DFT results

Crystal	Symmetry	Functional	Result	lab value
CsNbW2Se6	P-62m	r2SCAN+rVV10	heat of formation -0.91 eV per atom	-
Rb2C2O5	P21	r2SCAN meta-GGA	total magnetic moment per atom 0.00 μB per atom	-
Sc2RhSi2	P4/mbm	r2SCAN, harmonic	minimum optical phonon frequency at q = 0 (r2SCAN, imaginary given as negative) 85 cm^-1; highest optical phonon frequency at the Gamma point calculated with r2SCAN without LO/TO splitting 432 cm^-1; DFT (r2SCAN) frequency of the lowest-lying period-doubling lattice mode (imaginary taken as negative) 85 cm^-1; r2SCAN most negative phonon frequency (0 if no imaginary modes) 0 cm^-1; maximum phonon energy ħω_max (r²SCAN) 442 cm^-1; centre of gravity of the r²SCAN vibrational density of states 239 cm^-1	-
ThVH4	I41/amd	r2SCAN meta-GGA	volume 10.2 A^3/atom	-
YPd3B2	P6/mmm	GGA-PBE	volume 14.0 A^3/atom	-
LiLaTl	P-62m	r2SCAN meta-GGA	total magnetic moment per atom 0.00 μB per atom	-
FrFeCoAs2	P4/nmm	r2SCAN meta-GGA	heat of formation -0.32 eV per atom	-
Pt2Mo-type VNi2	-	GGA-PBE	heat of formation -0.25 eV per atom	-
MnCuGa	P63/mmc	r2SCAN meta-GGA	compression modulus 113 GPa	-
Na2Fe(CO3)2	R-3	r2SCAN meta-GGA	crystal density 3.18 g/cm^3; energy above the lowest-energy combination of other phases 36 meV per atom; atomization energy per atom 5.23 eV per atom	-
InAlSiSe4	I-4	r2SCAN meta-GGA	heat of formation -0.63 eV per atom	-
RbSb(BO3)2	R-3m	r2SCAN meta-GGA	crystal density 4.09 g/cm^3; energy above the lowest-energy combination of other phases 46 meV per atom; atomization energy per atom 5.43 eV per atom	-
GdSF	P4/nmm	r2SCAN meta-GGA	largest local moment 6.92 Bohr magnetons; saturation magnetic polarisation J_s 1.62 T; energy advantage of parallel spin alignment over the best alternative arrangement 1 meV per magnetic atom	-
Cs2TlAlH6	Fm-3m	r2SCAN meta-GGA	crystal density 4.85 g/cm^3; energy above the lowest-energy combination of other phases 62 meV per atom; atomization energy per atom 2.31 eV per atom	-
BaCdPb	P-6m2	r2SCAN meta-GGA	compression modulus 30 GPa	-
Pb2CuReO6	P-1	r2SCAN meta-GGA	volume 17.6 A^3/atom	-
NiVF8	P-1	r2SCAN+U	volume 13.8 A^3/atom	-
Cs3Fe4(PO4)4	P-4	r2SCAN meta-GGA	crystal density 3.36 g/cm^3; energy above the lowest-energy combination of other phases 65 meV per atom; atomization energy per atom 5.07 eV per atom; electronic density of states at the Fermi level N(E_F) 0.47 per eV per atom	-
KTaSe3	P63mc	r2SCAN meta-GGA	volume 28.7 A^3/atom	-
LaPt5	P6/mmm	GGA-PBE	volume 19.0 A^3/atom	volume = 18.42 Å³/atom (diffraction)
KMn2O3(OH)	P-1	r2SCAN+U+rVV10	volume 11.0 A^3/atom	-
Ni4BeAl	P4/mmm	r2SCAN meta-GGA	crystal density 7.35 g/cm^3; energy above the lowest-energy combination of other phases 9 meV per atom; atomization energy per atom 4.76 eV per atom; electronic density of states at the Fermi level N(E_F) 0.45 per eV per atom	-
O3-LiFeO2	-	HSE06 hybrid DFT	largest local moment 4.04 Bohr magnetons; saturation magnetic polarisation J_s 1.60 T; energy advantage of parallel spin alignment over the best alternative arrangement 23 meV per magnetic atom	LiFeO2 (tetragonal, I41/amd): ordered moment = 4.5 μB (for Fe, 77 K)
KSc2InSe4	C2/m	r2SCAN+rVV10	crystal density 4.59 g/cm^3; energy above the lowest-energy combination of other phases 13 meV per atom; atomization energy per atom 4.48 eV per atom	-